DFT results

high-temperature Ru2Ge3 by HSE06 (remark: without LO-TO splitting) → highest optical phonon frequency at Γ 337 cm-1
B8 barium monoxide, -1% biaxial strain in the (11-20) plane by rigid-ion Morse (force field) (remark: without LO-TO splitting) → highest optical phonon frequency at Γ 472 cm-1 [measured: unstrained BaO (Fm-3m): highest zone-centre phonon 146 cm⁻¹ (infrared TO mode)]
TiSnSe4 [P2221, No. 17] by PBEsol (remark: without LO-TO splitting) → highest optical phonon frequency at Γ 356 cm-1
AlW4 [I4/m] by MACE-MPA-0 (machine-learned potential) (remark: without LO-TO splitting) → highest optical phonon frequency at Γ 269 cm-1
PbHg2S3 [Cc], on the lattice of CdHg2S3 by r2SCAN (remark: doubtful: a control may not isolate what it is meant to, or may not be quite as described; without LO-TO splitting) → highest optical phonon frequency at Γ 359 cm-1
BaCaSn [P4/nmm, No. 129] by PBEsol (remark: without LO-TO splitting) → highest optical phonon frequency at Γ 195 cm-1
Sn2PtS4Se2 [C2/m, No. 12], +0.5% biaxial strain in the (100) plane by rVV10 (remark: without LO-TO splitting) → highest optical phonon frequency at Γ 298 cm-1
Ca3AlO [Pm-3m, No. 221] by r2SCAN (remark: without LO-TO splitting) → highest optical phonon frequency at Γ 295 cm-1